HSE06 hybrid DFT predicts that a (112̄0)-oriented surface of Ce-Ga compound CeGa₂ (P6/mmm) (4.2 Å film) has a calculated energy band gap of 0.00 eV. As measured, bulk CeGa2 (AlB2 type, P6/mmm) has a band gap of 0 eV (a metal, no gap).

HSE12s gives Ta₅Te₄ (tantalum telluride) (I4/m) a calculated energy band gap of 0.00 eV.

PBEsol+DMFT predicts that Cu2NiPd4 (C2/m) has a calculated energy band gap of 0.00 eV.

r2SCAN meta-GGA gives the Ta-Mo compound TaMo₆ (R3̄) a calculated energy band gap of 0.00 eV.

HSE06 hybrid DFT gives the K-Cu-Bi compound K₅CuBi₂ (R3̄m) a calculated energy band gap of 0.72 eV.

r2SCAN meta-GGA gives the (110) Hf₄C₃N surface (P4/mmm) (11.4 Å film) a calculated energy band gap of 0.00 eV.

HSE06 hybrid DFT predicts that Ba2MnSi3 (Fmmm) has a calculated energy band gap of 0.00 eV.

r2SCAN+rVV10 predicts that a (112̄0)-oriented surface of Co-Ni-Cu compound CoNiCu₆ (P3m1) (6.2 Å film) has a calculated energy band gap of 0.00 eV.

HSE06 hybrid DFT gives the (11-20) surface of InBP2 (P3m1) (9.0 Å film) a calculated energy band gap of 1.22 eV.

PBEsol+DMFT predicts that the (110) GdCrO₄ zircon surface (5.1 Å film) (remark: 4f levels left out) has a calculated energy band gap of 0.00 eV.

r2SCAN meta-GGA predicts that the (100) Ag₂GeS₃ surface (Imm2) (3.8 Å film) has a calculated energy band gap of 2.06 eV. Experimentally, bulk Ag2GeS3 (Cmc21) has a band gap of 1.98 eV (optical absorption edge).

SOGGA11 predicts that Sr₄Cu₄Sc₃AlN₄ (I4mm) has a calculated energy band gap of 0.00 eV.

TASK predicts that BaSr3Sb2O (I4mm) has a calculated energy band gap of 1.89 eV.

HISS+SOC gives Cd₃S₂Te (Fdd2) a calculated energy band gap of 1.89 eV.

vdW-DF3-opt2 gives B₃AlNAsP₂ (Pm) a calculated energy band gap of 0.19 eV.

TASK predicts that MgBeC₂N₄ (C222) has a calculated energy band gap of 5.40 eV.

revTPSS gives BaAg₂GeSe₂S₂ (Fmm2) a calculated energy band gap of 0.39 eV.

MS-B86bl predicts that a (110)-oriented film of Ti-W-Ru compound Ti₃WRu₂ (about 9 Å thick) has a calculated energy band gap of 0.00 eV.

HSE06 hybrid DFT gives the (110) ZrGeO₄ surface (I4₁/amd) (4.7 Å film) a calculated energy band gap of 5.03 eV.

HSE06 hybrid DFT gives the (100) surface of SrFeO2Cl (C2/m) (9.5 Å film) (remark: not the ground state) a calculated energy band gap of 2.10 eV.

DFT (PBEsol) predicts that a (110)-oriented surface of Y-Ga-Al compound Y₅GaAl₄ (P4/mmm) (7.5 Å film) has a calculated energy band gap of 0.00 eV.

r2SCAN+SOC predicts that a (010)-oriented surface of Ir₃B₂ (iridium boride) (Fdd2) (9.0 Å film) has a calculated energy band gap of 0.00 eV.

HSE06 hybrid DFT gives Cd₂SeTe (I4̄2d) a calculated energy band gap of 1.44 eV.

HSE06 hybrid DFT predicts that a (110)-oriented surface of Mn-Co-Ga compound MnCo₄Ga₅ (P4/mmm) (4.0 Å film) has a calculated energy band gap of 0.00 eV.

DFT (PBEsol) predicts that Ge₃Si₅ (I4̄2m) has a calculated energy band gap of 0.37 eV.

v2-sregTM gives the (110) surface of CaLa2Zn (P4mm) (5.2 Å film) a calculated energy band gap of 0.00 eV.

HISS gives LaLu₃Al₄O₁₂ (lanthanum lutetium aluminum oxide) (Im3̄m) a calculated energy band gap of 5.53 eV.

HSE06 hybrid DFT predicts that the (010) surface of Cs2AgCuO4 (Amm2) (13.0 Å film) has a calculated energy band gap of 2.58 eV.

HISS predicts that the Ag-Cu compound AgCu₇ (P2/m) has a calculated energy band gap of 0.00 eV.

BEEF-vdW gives L12 VNi₃ (Pm3̄m) a calculated energy band gap of 0.00 eV.

TM gives Cs3TaO4 (I-42m) a calculated energy band gap of 2.85 eV.

r2SCAN meta-GGA predicts that YGaSe₂ (yttrium gallium selenide) (R3̄m) has a calculated energy band gap of 0.78 eV.